Calculated properties

SevenNet-0+D3(BJ) (machine-learned potential) gives Al_Ga (next to 1 Ga and 3 Se) in Ga3InSe2S2 (space group P-3m1, trigonal) (1-in-18 replacement) a substitution energy E_sub of -0.22 eV.

HSE06 hybrid DFT gives Cd_Mg in La4Mg3 (space group Cmmm, orthorhombic) (1-in-12 replacement) a density of electronic states g(E) within roughly 0.4 eV on either side of the Fermi level of 1.113 states/eV per atom.

r2SCAN meta-GGA gives Ni_Rh in SnRhZrLi (space group F-43m, cubic) (1-in-8 replacement) a substitution energy E_sub of 1.89 eV.

r2SCAN meta-GGA predicts that neutral C_i in Sc2LaNO2 (space group P-3m1, trigonal) (54-atom simulation cell) has a maximum host-atom displacement Δr_max of 0.670 angstrom.

r²SCAN+D3(BJ)-ATM gives SnCu2SSe2 (space group Cmc21, orthorhombic) an E_f of -0.36 eV/atom.

r²SCAN+SOC gives the (11-20) surface of PdCuSn2 (space group P-3m1) (6.1 Å film) an electron work function of 4.25 eV.

PET-OMat-S (machine-learned potential) gives ZrTiCoPd (space group P4mm) a volume per atom of 15.8 Å³ per atom.

SCAN+rVV10 gives the (110) facet of SnRuSc2 (space group P4/mmm, tetragonal) (6.8 Å thick) (remark: doubtful) a density of electronic states g(E) within roughly 0.2 eV on either side of the Fermi level of 0.697 states/eV per atom.

HISS predicts that the (11-20) facet of trizirconium tetranitride (space group R-3m, rhombohedral) (3.4 Å thick) has a calculated bandgap energy of 2.62 eV. Experiment gives bulk Zr3N4 (phase not stated) a band gap of 2.2 eV (approximate value).

HISS predicts that Al8RuOs2Fe (space group Pm, monoclinic) has a calculated bandgap energy of 0.00 eV.

vdW-DF3-opt2 gives the (100) surface of Na2CdSiSe4 (space group I-42m) (11.2 Å film) an electron affinity (EA) of 4.16 eV.

r2SCAN meta-GGA gives Co_Al (site 2 of 2) in Zr2Al4C5 (space group C2/m, monoclinic) (1-in-12 replacement) a density of electronic states g(E) within roughly 0.4 eV on either side of the Fermi level of 0.224 states/eV per atom, a spin polarization near EF of 3.48 %, a M_tot per cell of 2.595 μ_B and a largest single-site spin moment (m_max) of 1.939 μ_B.

BLYP gives NiCaSi3 (space group I4mm, tetragonal) (remark: doubtful: it includes the strain energy of another functional's geometry) an E_f of -0.31 eV/atom.

DFT (PBEsol) predicts that the (010) facet of Ga4Sr3 (space group Immm, orthorhombic) (7.1 Å thick) has an electron work function of 3.17 eV.

DFT (PBEsol) predicts that neutral Fe_Ni (site 4 of 5) in Ni12PtFe3 (space group Pmmm, orthorhombic) (32-atom simulation cell) has a density of electronic states g(E) within roughly 0.4 eV on either side of the Fermi level of 0.988 states/eV per atom, a spin polarization near EF of -50.09 %, a M_tot per cell of 34.4 μ_B and a largest single-site spin moment (m_max) of 2.858 μ_B.

rVV10 gives neutral Ge_Sn (3-fold site) in SnGe3S2Se2 (space group Cm, monoclinic) (vs. pure elements, 32 atoms/cell) a formation energy of 0.45 eV.

r2SCAN meta-GGA gives the (110) facet of Ca3SiO4Br2 (space group P-1, triclinic) (8.8 Å thick) a mean NN distance of 2.064 angstrom, a film thickness (nucleus to nucleus) of 9.490 angstrom and a shortest interatomic contact of 1.587 angstrom.

PET-OMat-S (machine-learned potential) predicts that CoTeO3 (space group Pnma) (remark: not the ground state) has a volume per atom of 12.4 Å³ per atom.

SevenNet-l3i5+D3(BJ) (machine-learned potential) predicts that Ca_Rb in SnHgRb2Te4 (space group I-42m, tetragonal) (1-in-8 replacement) has a substitution energy E_sub of -0.72 eV.

r²SCAN-L gives Au_Ge in kesterite CZGeS (1-in-5 replacement) a calculated largest energy gap near the Fermi level of 0.611 eV and a calculated ε(lowest unoccupied) − ε(highest occupied) of 0.000 eV. Experiment gives undoped Cu2ZnGeS4 (I-4) a band gap of 2.25 eV (single crystal, spectroscopic ellipsometry at room temperature).

r2SCAN meta-GGA predicts that a neutral Be vacancy in BeO (space group Pm-3n) (48-atom cell) has a M_tot per cell of 2 μ_B and a largest single-site spin moment (m_max) of 0.360 μ_B.

DFT-LDA gives a 2D sheet of beta-diarsenic tritelluride (3-layer slab) a valence band maximum below the vacuum level of 4.85 eV.

DFT-LDA gives the (100) facet of NaCsPo (space group P4/nmm, tetragonal) (8.0 Å thick) a valence band maximum below the vacuum level of 3.69 eV.

WC gives the (010) facet of Ni6CoFe3 (space group P21/m, monoclinic) (6.0 Å thick) a net magnetization of 1.44 Bohr magnetons per atom.